Simulation summary

According to DSH, C substituting for N in BaZrN2 [I-42d] (25% C) has a calculated maximum gap around the Fermi energy of 0.911 eV, a cell spin magnetic moment of 1 Bohr magnetons and a largest local magnetic moment (spin contribution) of 0.354 Bohr magnetons. In experiments on undoped BaZrN2 (P4/nmm), the band gap is 1.97 eV (polycrystal, optical absorption edge).